In experiments on unstrained LaPb3 (Pm-3m), the volume is 29.52 Å³/atom (diffraction). When L12 LaPb3 (+1% biaxial strain in the (001) plane) is calculated with r²SCAN, the volume is 30.5 Å³/atom.